[DFT-PBEsol] CdHgS2 in R3m, (11-20) face, 10.5 Å thick layer: EA = 4.85 eV
[hybrid DFT (HSE06)] Si3H, sheet: EA = 3.50 eV
[rev-vdW-DF2] corundum-type indium oxide in R-3c, (0001) face, 4.9 Å thick layer: EA = 4.78 eV [experiment: In2O3 (Ia-3): electron affinity 4.5 eV]
[hybrid DFT (HSE06)] MnP2GeSe6, neutral Se-on-P antisite in a sheet, 30-atom cell (remark: doubtful): EA = 5.26 eV
[DFT-PBE] In4AlP3As2 in R3m, (11-20) surface, 6.2 Å film: EA = 4.52 eV
[PBE+D3(BJ)] RbLuOS in R3m, (11-20) face, 3.7 Å thick layer: EA = 2.00 eV
[HSE06@PBE] zinc-blende InP in F-43m, (110) surface, 4.2 Å film: EA = 3.36 eV [experiment: electron affinity 4.4 eV ((110) face, derived from the photoelectric threshold)]
[RPBE] BiAsO4 in I41/a, (001) surface, 8.9 Å film: EA = 4.62 eV
[revPBE] TiO2 in Pnma, (010) surface, 7.5 Å film: EA = 4.32 eV [experiment: TiO2 (phase not stated): electron affinity 4.1 eV (from conduction band minimum versus vacuum)]
[DFT (LDA)] Zn3STe2 in I-4m2, (100) face, 4.2 Å thick layer: EA = 3.49 eV
[DFT (r2SCAN)] wurtzite indium nitride, (10-10) face, 6.1 Å thick layer: EA = 4.49 eV [experiment: InN (P63mc): electron affinity 5.8 eV (approximate value)]
[HSE06@PBE] alpha-quartz silica in P3_221, (0001) face, 7.3 Å thick layer: EA = 4.34 eV [experiment: SiO2 (amorphous): electron affinity 0.9 eV (300 K, approximate)]